Computed values

- PtRu7 (space group P4/mmm): OFR2 (remark: doubtful) 589 nm refractive index 3.526
- HfO10V2W (space group P4): r2SCAN 589 nm refractive index 2.624, k (589 nm) 0.096, 193 nm refractive index 1.969
- CNVZr (space group P4mm), lattice fixed to that of TiZrCN: PBEsol 589 nm refractive index 2.893, 193 nm refractive index 2.059, k (193 nm) 1.872
- W2C (space group P-31m), +2% biaxial strain in the (11-20) plane: PBEsol 589 nm refractive index 3.356, 193 nm refractive index 2.297
- Mo3V (space group Fm-3m): PBEsol (remark: doubtful: two programs disagree under PBEsol) 589 nm refractive index 3.641, k (589 nm) 3.539, k (193 nm) 2.800
- MoTe2 (space group P-6m2), at 2 GPa: evGW0@PBEsol (remark: doubtful) 589 nm refractive index 4.848 [experimental value: MoTe2 (2H, P63/mmc) at ambient pressure: refractive index = 3.3 (at 1550 nm, along c, spectroscopic ellipsometry)]
- CsN2Sb (space group Fd-3m): HSE06 (remark: doubtful: two programs disagree under PBEsol) 589 nm refractive index 2.289, k (589 nm) 0.057
- Rh3W (space group P6_3/mmc): PBEsol (remark: doubtful: two programs disagree under PBEsol) 589 nm refractive index 5.617, k (193 nm) 2.541
- Si2WZr2 (space group P4/mbm), (001) plane strained biaxially by +2.4%: TM (remark: doubtful) 589 nm refractive index 3.611
- As2Ir2O7 (space group Fd-3m): PBEsol (remark: doubtful: two programs disagree under PBEsol) 589 nm refractive index 2.114, k (193 nm) 1.929
- Nb3Ru (space group Pm-3n): PBEsol (remark: doubtful: two programs disagree under PBEsol) 589 nm refractive index 4.075
- CuHf4Rh (space group Cmmm): r2SCAN (remark: doubtful: two programs disagree under PBEsol) 589 nm refractive index 3.514, k (193 nm) 2.332
- AgBrMg2O6 (space group R3): r2SCAN (remark: doubtful: two programs disagree under PBEsol) 589 nm refractive index 2.541
- ordered Nb0.375Ta0.625 (space group P4/mmm): PBEsol (remark: doubtful: two programs disagree under PBEsol) 589 nm refractive index 2.702, k (589 nm) 2.571
- B2 RuTi (space group Pm-3m), uniaxial [111] strain of -1.5%: r2SCAN (remark: doubtful: two programs disagree under PBEsol) 589 nm refractive index 5.688, k (193 nm) 2.890
- AlAu6 (space group R-3), at 15 GPa: PBEsol (remark: doubtful) 589 nm refractive index 0.854